Computed values

## monoclinic W2ReS4Se2 in Cm, 2 GPa
BEEF-vdW results
density of states within about 0.2 eV of the Fermi level: 0.506 states/eV per atom

## rhombohedral Mo2HfVN4 in R3m
GGA-PBEsol results
net magnetic moment: 0.1 μB per atom

## AlB4N3As2 in R3m
SCAN+rVV10 results
volume: 10 Å³ per atom

## cubic LiZrIrSi in F-43m
TPSS results
mean electron effective mass: 0.45 electron masses

## orthorhombic Sc2Te3 in Fddd
HSE06 hybrid DFT results
formation energy: -1.5 eV per atom

## trigonal PbZnSnS3 in P3m1
PET-OMAD-S (machine-learned potential) results
remark: doubtful: the cell is unstable against strain in DFT
elastic constant C44: 31.68 GPa
Poisson's ratio (Hill average): 0.371
longitudinal speed of sound in a polycrystal: 3.705 km/s
transverse speed of sound in a polycrystal: 1.680 km/s
elastic Debye temperature: 203.3 K

## orthorhombic BaBiCuSe3 in Cmcm
HSE06 hybrid DFT results
calculated smallest direct gap: 2.183 eV

## tetragonal V5CrRu4 in P4/mmm
optPBE-vdW results
density of states within about 0.2 eV of the Fermi level: 1.290 states/eV per atom

## tetragonal NaNbO3 in P4mm, +3.6% [001]/[110] shear strain
HSE06 hybrid DFT results
calculated smallest direct gap: 4.390 eV
energy relative to the unstrained cell: 2.174 meV/atom
shear stress: 1.925 GPa
lab value: unstrained NaNbO3 (Pbcm): smallest direct gap = 4.45 eV (295 K, spectroscopic ellipsometry)

## tetragonal CuMoFe2Pt4 in P4/mmm, +1.5% (001) biaxial strain
vdW-DF-cx results
density of states within about 0.2 eV of the Fermi level: 0.684 states/eV per atom
spin polarisation near the Fermi level: -18.88 %
largest spin moment on one atom: 2.894 μB

## K2Mn2STeSe in Cm
GGA-PBEsol results
remark: doubtful: the gap is so narrow that the bands may be inverted
hole mass (harmonic mean over directions): 0.435 m_e

## tetragonal Ta8Mg in I4/mmm
PET-OMAD-S (machine-learned potential) results
elastic constant C44: 55.11 GPa
Poisson's ratio (Hill average): 0.405

## MnPd5Ni6 in Pmm2
GGA-PBEsol results
volume: 12 Å³ per atom

## tetragonal Hg3P2 in P42/nmc
GGA-PBEsol results
density: 9.166 g/cm³
mean distance to the nearest neighbour: 2.501 Å
lattice constant a: 8.924 Å
lattice constant c: 12.08 Å
mean distance from the Hg site to its first shell of neighbours: 2.631 Å

## tetragonal W3Si2 in P4/mbm, +1% (001) biaxial strain
HISS+SOC results
density of states within about 0.2 eV of the Fermi level: 0.347 states/eV per atom
energy relative to the unstrained cell: 3.135 meV/atom
mean in-plane stress, positive in tension: 3.533 GPa

## trigonal Au7Ni2 in P-31m, uniaxial strain ∥ [1-100]: -1%
HSE06 hybrid DFT results
volume: 16 Å³ per atom

## tetragonal Rb2SnH5F in I4mm, uniaxial strain ∥ [100]: +1.5%
PBEsol+D3(BJ) results
calculated band gap: 1.8 eV

## tetragonal Au3SiTe4 in I-42m
PBEsol+D3(BJ) results
remark: doubtful: it includes the strain energy of another functional's geometry
formation energy: 0.1 eV per atom

## monoclinic In2O3 in C2/m
r2SCAN meta-GGA results
lattice constant a: 13.70 Å
lattice constant b: 3.309 Å
lattice constant c: 8.317 Å
density: 7.486 g/cm³
mean distance to the nearest neighbour: 2.139 Å
β of the conventional cell: 101.5 °
lab value: In2O3 (phase not stated): density = 7.179 g/cm³ (cubic)

## tetragonal Ba2MgWO6 in P4/mmm, P4/mmm ordering, 67% unlike pairs
DFT-LDA results
remark: doubtful: it includes the strain energy of another functional's geometry
energy relative to the Fm-3m order: 98.28 meV/atom

## orthorhombic K2MnFeF7 in Imma
r2SCAN meta-GGA results
net magnetic moment: 0.0 μB per atom

## hexagonal FeIr3 in P63/mmc, constrained to the WIr3 lattice
r2SCAN meta-GGA results
net magnetic moment: 0.9 μB per atom

## cubic Li3VTe4 in P-43m
TASK results
hole mass (harmonic mean over directions): 1.227 m_e

## ErIrSi3 in I4mm, +0.8% uniaxial strain along [001]
SevenNet-l3i5 (machine-learned potential) results
volume: 17 Å³ per atom